Simulation summary

According to rSCAN, bcc Ta has a volume of 18.1 Å³ per atom. When it is measured, the volume is 18.01 Å³/atom (diffraction). At the PBE level, Mn₂NCl (space group P3m1, No. 156) ((0001) biaxial strain, ε = -1.2%) shows a strain normal to the (0001) plane of 0.512 %. According to PBE, ZrS (space group P6₃/mmc, No. 194) has a density of 5.782 g/cm³, a mean distance to the nearest neighbour of 2.642 Å, a lattice constant a of 3.400 Å, a lattice constant c of 7.074 Å and a mean distance from the S site to its 6 nearest neighbours of 2.642 Å. At the LDA level, In2GaTe2Se (space group P3m1) (-3% biaxial strain in the (0001) plane) shows a density of states within about 0.2 eV of the Fermi level of 0.404 states/eV per atom. At the PBEsol level, Al₂PAs (space group P4̄m2, No. 115) shows an elastic constant C33 of 117.1 GPa, an elastic constant C44 of 54.76 GPa, a Poisson's ratio (Hill average) of 0.274, a Vickers hardness (empirical estimate) of 6.390 GPa, a longitudinal speed of sound in a polycrystal of 6.664 km/s and a transverse speed of sound in a polycrystal of 3.721 km/s. According to PBEsol, GaAlN2 (space group P3m1) (+1.5% biaxial strain in the (0001) plane) has a lattice constant a of 3.194 Å, a lattice constant c of 15.16 Å, a density of 4.638 g/cm³, a mean distance to the nearest neighbour of 1.921 Å, a shortest distance from N to its first shell of neighbours of 1.900 Å and a longest distance from N to its first shell of neighbours of 1.967 Å. At the PBE+D3 level, MgSn₃ (space group P6₃/mmc, No. 194) shows a volume of 26.0 Å³ per atom. According to PBE, Ge₃HfO₈ (space group Immm, No. 71) has a volume of 10.7 Å³ per atom.